DFT results

the Cu-In compound Cu3In [I4/mmm, #139] (in the unit cell of Cu3Al) was studied in DFT (PBEsol), where its minimum optical phonon frequency ω_min at the Γ point (imaginary modes negative) equals 132.4 1/cm. the W-Mo compound W3Mo5 [P-4m2, #115] (in the unit cell of Ta3Mo5) was studied in DFT (PBEsol), where its 300 K lattice-scattering resistivity in the basal plane equals 7.565 μΩ cm, its phonon resistivity ρph parallel to c at T = 300 K equals 7.569 μΩ cm, its electron-phonon interaction constant lambda equals 0.368 and its average distance an electron travels between collisions at 300 K equals 11.54 nm. the beryllium mercury zinc telluride BeHg2ZnTe4 [R3m, #160] (+2.4% isotropic strain within the (10-10) plane) was studied in B3PW91, where its calculated minimum direct energy gap equals 0.839 eV. Within DFT (r2SCAN), the cesium rhodium selenide CsRhSe2 [R3m, #160] is found to have a minimum optical phonon frequency ω_min at the Γ point (imaginary modes negative) of 62.15 1/cm, a mean κ_lat (T = 300 K) of 5.007 W/m·K, a phonon thermal conductivity perpendicular to the c-axis at 300 K of 6.247 W/m·K, a c-axis κ_lat at 300 K of 2.526 W/m·K and an average κL at 300 K (isotopically pure) of 5.075 W/m·K. the Ti-Al compound Ti3Al5 [Fmm2, #42] was studied in HSEsol, where its near-Fermi-level density of states (DOS, window half-width ≈ 0.2 eV) equals 0.624 states/eV per atom. Within hybrid DFT (HSE06), Cs2SnBrCl3I2 [Fmm2, #42] (ε_biax = +3% in the (100) plane, all other strains zero) is found to have a calculated minimum direct energy gap of 2.023 eV. Al2S2Se [Imm2, #44] was studied in DFT (r2SCAN), where its calculated minimum direct energy gap equals 1.665 eV. the In-Al compound InAl [Cmcm, #63] was studied in DFT (PBEsol), where its Fermi velocity averaged over the Fermi surface equals 11.55 10⁵ m/s, its G_VRH equals 11.92 GPa, its E_VRH equals 33.27 GPa, its Poisson's ratio (Voigt–Reuss–Hill average) equals 0.395, its polycrystalline longitudinal sound velocity equals 3.515 km/s and its transverse elastic wave velocity in the polycrystal equals 1.462 km/s. Within MS-B86bl, B4As3P [Cm, #8] is found to have a heat of formation of -0.16 eV/atom. Within DFT (LDA), Al2AsSb [R3m, #160] is found to have a calculated minimum direct energy gap of 0.325 eV. Within hybrid DFT (HSE06), In3Ga5P2As6 [R3m, #160] is found to have a calculated minimum direct energy gap of 0.652 eV. Within DFT (PBEsol), BeMn2O3 [Imm2] (remark: not the ground state) is found to have a heat of formation of -1.60 eV/atom. the barium ruthenium cobalt arsenide BaRuCoAs2 [I-4m2, #119] was studied in DFT (r2SCAN), where its 300 K lattice-scattering resistivity in the basal plane equals 30.09 μΩ cm, its phonon resistivity ρph parallel to c at T = 300 K equals 74.99 μΩ cm, its electron-phonon interaction constant lambda equals 0.343 and its average distance an electron travels between collisions at 300 K equals 6.436 nm. Within DFT (PBEsol), the tantalum titanium nitride Ta3Ti3N4 [P4mm, #99] is found to have an electron-phonon resistivity at 300 K of 38.9 μΩ cm. SiTe2 [I-42d, #122] (+0.8% strain applied along the [001] axis) was studied in r2SCANh, where its calculated minimum direct energy gap equals 2.273 eV. Within PET-OMat-S (machine-learned potential), the barium silver gold phosphide Ba2AgAuP2 [P-6m2, #187] is found to have an incompressibility of 56 GPa. Within MS2, InAl3N2P2 [P3m1, #156] is found to have a calculated band gap Eg of 0.00 eV. the Ba-Cu-Ga compound BaCuGa2 [R-3m, #166] was studied in revTPSS (remark: doubtful: it includes the strain energy of another functional's geometry), where its heat of formation equals -0.31 eV/atom. Within rVV10, Cd2STe [Pmn21, #31] (remark: without LO-TO splitting) is found to have a highest optical phonon frequency at Γ of 256 1/cm. Within hybrid DFT (HSE06), CrB-type NiB (-1.5% strain applied along the [010] axis) is found to have a minimum optical phonon frequency ω_min at the Γ point (imaginary modes negative) of 206.1 1/cm. the titanium nitride Ti2N [R-3m, #166] was studied in PET-OMat-S (machine-learned potential), where its heat of formation equals -1.30 eV/atom. As measured, Ti2N (P42/mnm) has a formation enthalpy of -397.4 kJ/mol, or -1.373 eV/atom (handbook value quoted as experimental). Within DFT (r2SCAN), the silver indium scandium oxide Ag2InScO4 [P-3m1, #164] is found to have a crystallographic density Dx of 6.365 g/cm³, an average distance from each atom to its closest neighbor of 2.095 Å, a lattice constant a of 3.251 Å, a lattice parameter c of 12.53 Å and a mean bond length between the Sc site and its 6 nearest neighbours of 2.133 Å. Within DFT (PBEsol), the molybdenum oxide MoO3 [P63, #173] (+2.4% isotropic strain within the (10-10) plane) (remark: without LO-TO splitting) is found to have a highest optical phonon frequency at Γ of 961 1/cm. When unstrained MoO3 (Pnma) is measured, the highest zone-centre phonon is 996 cm⁻¹ (298 K, b_u Mo-O1 stretch, infrared spectroscopy). Within WC, the Y-Hf-Zn compound Y2HfZn3 [C2/m, #12] is found to have a near-Fermi-level density of states (DOS, window half-width ≈ 0.4 eV) of 0.907 states/eV per atom. Within DFT (r2SCAN), the Ta-Zr-Cr-Mo compound TaZrCrMo3 [R3m, #160] is found to have a V/N of 16.8 Å^3/atom. SrLaAg2Ga2 [P-3m1] (+1.2% uniaxial strain along [11-20]) was studied in WC, where its calculated band gap Eg equals 0.00 eV. the magnesium cadmium zinc selenide Mg2CdZnSe4 [Amm2, #38] was studied in r2SCAN+D3(BJ), where its harmonic mean of the directional hole effective masses equals 0.472 m0. Cs2K3NaH4F2 [C2, #5] was studied in DFT (r2SCAN), where its V/N equals 23.4 Å^3/atom. Within r2SCAN+rVV10, SnGe3S4 [Pm] is found to have a calculated band gap Eg of 1.23 eV. When Ge0.75Sn0.25S (Pnma) is measured, the band gap is 1.4 eV (nanostructure, diffuse reflectance). Within rVV10, Ti6IrPd [I4/mmm] is found to have a near-Fermi-level density of states (DOS, window half-width ≈ 0.2 eV) of 1.207 states/eV per atom. Pt3TeS3Se2 [Cm] was studied in rVV10 (remark: without LO-TO splitting), where its highest optical phonon frequency at Γ equals 281 1/cm. Within MACE-MPA-0 (machine-learned potential), the barium gold phosphide Ba2AuP [R3m, #160] is found to have an incompressibility of 27 GPa.